- Co₂Ga₂GeSb (space group R3m): GGA-PBEsol formation energy from the elements -0.17 eV per atom
- Mo₄S₁₀Se₇Te₃Ti₃Zr₃ (space group P3): r²SCAN+rVV10 formation energy from the elements -1.20 eV per atom
- wurtzite BP: HSE formation energy from the elements -0.48 eV per atom [expt.: BP (F-43m): formation enthalpy = -115.5 kJ/mol (298 K, fluorine combustion calorimetry)]
- Cl₅Cu₂Li₂NaSi₄Sr₈ (space group P2/m): r²SCAN+rVV10 formation energy from the elements -1.27 eV per atom
- H₅LaRu (space group Immm): r²SCAN formation energy from the elements -0.53 eV per atom
- GaGe₄InN₈Na₂ (space group P-4): r²SCAN+rVV10 formation energy from the elements -0.31 eV per atom
- CrNiO₆Y₂ (space group P2₁/c): r²SCAN+U formation energy from the elements -2.88 eV per atom
- Mn₁₅N₁₆Re (space group Im-3m): r²SCAN formation energy from the elements -0.51 eV per atom
- Mo (space group Im-3m): r²SCAN formation energy from the elements 0.00 eV per atom
- BaSiZn (space group P4/nmm): r²SCAN formation energy from the elements -0.41 eV per atom
- C₃Li₂Sr (space group I4/mmm): r²SCAN formation energy from the elements -0.18 eV per atom
- S₃₂V₁₇ (space group P-1): r²SCAN formation energy from the elements -1.07 eV per atom
- B₃Fe₂ (space group P6₃/mmc): r²SCAN formation energy from the elements -0.05 eV per atom
- HfO₆Ti₂ (space group Cm), no spin: r²SCAN formation energy from the elements -3.46 eV per atom
- MnFe2B (space group Pnma): r²SCAN formation energy from the elements -0.18 eV per atom
- LiB20N20 (space group P-1): r²SCAN+D4 formation energy from the elements -1.33 eV per atom
- La₃₁O₃₂S₁₆Se₈Sn (space group Pmm2): r²SCAN formation energy from the elements -3.07 eV per atom
- O₄₈SbSn₁₅TcZr₇ (space group P1): r²SCAN formation energy from the elements -2.27 eV per atom
- AlCdLiTe₃ (space group C222): r²SCAN+rVV10 formation energy from the elements -0.71 eV per atom
- Sn3Si2O(PO4)6 (space group R-3): r²SCAN formation energy from the elements -2.37 eV per atom
- BaCa7Cu8N8 (space group I-4m2): r²SCAN formation energy from the elements -0.60 eV per atom
- Ba3(O2)4 (space group Pmmm): r²SCAN formation energy from the elements -1.67 eV per atom
- BiS₃Sb (space group P2₁3): r²SCAN+rVV10 formation energy from the elements -0.29 eV per atom
- Ba₂Cu₄O₈Y (Y124): r²SCAN formation energy from the elements -1.90 eV per atom
- Bi₆Cs₂Pb₅Ti₉ (space group R-3m): r²SCAN+rVV10 formation energy from the elements -0.30 eV per atom
- Mg₅O₉V₄ (space group P-31m): r²SCAN formation energy from the elements -2.63 eV per atom
- BeN₄ScTa₂ (space group P2/m), no spin: r²SCAN formation energy from the elements -1.47 eV per atom
- Bi₂PtSr₃ (space group Pnma): r²SCAN+rVV10 formation energy from the elements -1.02 eV per atom
- Fe₂PdRh₃ (space group P4/mmm): r²SCAN formation energy from the elements -0.08 eV per atom
- Au₄F₄₈P₈PaSb₃ (space group P-1): HSE06+D3 formation energy from the elements -2.44 eV per atom
- Pt₆Si₅ (space group P2₁/m): r²SCAN formation energy from the elements -0.71 eV per atom
- AgGaSi3H2Cl3 (space group P-1): r²SCAN formation energy from the elements -0.48 eV per atom